Simulation summary

When Mo$_{2}$CrK$_{3}$O$_{6}$ (C2/m) is calculated with PET-OMat-S (machine-learned potential) (remark: not the ground state; doubtful: it relaxed to a cell whose proportions differ from the given one's by over 8%; without LO-TO splitting), the highest-frequency Γ mode without LO–TO splitting is 493 cm-1.
We ran HSE06 on BiSeO (I4/mmm) (remark: without LO-TO splitting) and found that its highest-frequency Γ mode without LO–TO splitting is 406 cm-1.
We ran r2SCAN+D3(BJ) on YSeI (Pmmn) ((001) biaxial strain, ε = -3%) (remark: without LO-TO splitting) and found that its highest-frequency Γ mode without LO–TO splitting is 238 cm-1.
We ran r2SCAN on Si$_{5}$C (P3m1) (remark: without LO-TO splitting) and found that its highest-frequency Γ mode without LO–TO splitting is 737 cm-1.
We ran r2SCAN on Al$_{3}$CuP$_{2}$S$_{2}$ (P$\bar{4}$m2) (remark: without LO-TO splitting) and found that its highest-frequency Γ mode without LO–TO splitting is 488 cm-1.
When L12 Fe$_{3}$Ge ((001) biaxial strain, ε = -0.8%) is calculated with HSE06 (remark: without LO-TO splitting), the highest-frequency Γ mode without LO–TO splitting is 296 cm-1.
We ran MACE-MPA-0 (machine-learned potential) on AuScCa$_{2}$O$_{6}$ (Fm$\bar{3}$m) (remark: without LO-TO splitting) and found that its highest-frequency Γ mode without LO–TO splitting is 762 cm-1.
We ran r2SCAN on Al$_{2}$Co$_{2}$Si (P$\bar{3}$m1) (+2% [0001] uniaxial strain, lateral dimensions fixed) (remark: without LO-TO splitting) and found that its highest-frequency Γ mode without LO–TO splitting is 383 cm-1.
We ran r2SCAN on Zn$_{2}$Mg$_{3}$S$_{3}$Se$_{2}$ (R3m) (at 1 GPa) (remark: without LO-TO splitting) and found that its highest-frequency Γ mode without LO–TO splitting is 396 cm-1.
We ran HSE12s on Fe3InSn2 (P6/mmm) (remark: not the ground state; doubtful; without LO-TO splitting) and found that its highest-frequency Γ mode without LO–TO splitting is 244 cm-1.
When InCdPSe (R3m) is calculated with GAM (remark: without LO-TO splitting), the highest-frequency Γ mode without LO–TO splitting is 272 cm-1.
We ran r2SCAN on Hg$_{5}$Se$_{4}$Te (R3m) ([0001] axis strained uniaxially by -1.2%) (remark: without LO-TO splitting) and found that its highest-frequency Γ mode without LO–TO splitting is 174 cm-1.
When TiBaAs$_{2}$ (P6$_{3}$/mmc) is calculated with r2SCAN (remark: without LO-TO splitting), the highest-frequency Γ mode without LO–TO splitting is 256 cm-1.
When iron chromium sulfide (C2/m) ((001) biaxial strain, ε = -0.8%) is calculated with PBEsol (remark: without LO-TO splitting), the highest-frequency Γ mode without LO–TO splitting is 454 cm-1. Experimentally, unstrained FeCr2S4 (cubic spinel, Fd-3m) has a highest zone-centre phonon of 380 cm⁻¹ (single crystal, FIR reflectivity).
We ran r2SCAN on Ti2CO (P4/mmm) (remark: without LO-TO splitting) and found that its highest-frequency Γ mode without LO–TO splitting is 577 cm-1.
We ran MACE-MPA-0 (machine-learned potential) on D022 titanium trialuminide (remark: without LO-TO splitting) and found that its highest-frequency Γ mode without LO–TO splitting is 335 cm-1.
We ran rVV10 on C$_{5}$H$_{3}$ClN$_{2}$O$_{2}$ (P1) (at 6 GPa) (remark: without LO-TO splitting) and found that its highest-frequency Γ mode without LO–TO splitting is 3192 cm-1.
When Bi$_{2}$SrBaO$_{2}$Te$_{3}$ (Cm) (same cell size and shape as BaSrBi$_{2}$O$_{2}$Se$_{3}$) is calculated with HSE06 (remark: without LO-TO splitting), the highest-frequency Γ mode without LO–TO splitting is 528 cm-1.
We ran HSE06 on Heusler TiNi2Ga (Fm-3m) (remark: without LO-TO splitting) and found that its highest-frequency Γ mode without LO–TO splitting is 254 cm-1.
When Zn$_{5}$S$_{3}$Te$_{2}$ (R3m) is calculated with Stillinger-Weber (force field) (remark: without LO-TO splitting), the highest-frequency Γ mode without LO–TO splitting is 442 cm-1.
When KSnH (Ama2) is calculated with BLYP (remark: without LO-TO splitting), the highest-frequency Γ mode without LO–TO splitting is 1362 cm-1.
We ran r2SCAN on calcium pyroniobate (C2/m) (remark: without LO-TO splitting) and found that its highest-frequency Γ mode without LO–TO splitting is 881 cm-1.
When GaSc$_{3}$O$_{6}$ (P$\bar{3}$m1) is calculated with PBEsol (remark: without LO-TO splitting), the highest-frequency Γ mode without LO–TO splitting is 669 cm-1.
When RbCsTe (P4/nmm) ((001) biaxial strain, ε = +3%) is calculated with PBEsol+D3(BJ)-ATM (remark: without LO-TO splitting), the highest-frequency Γ mode without LO–TO splitting is 87 cm-1.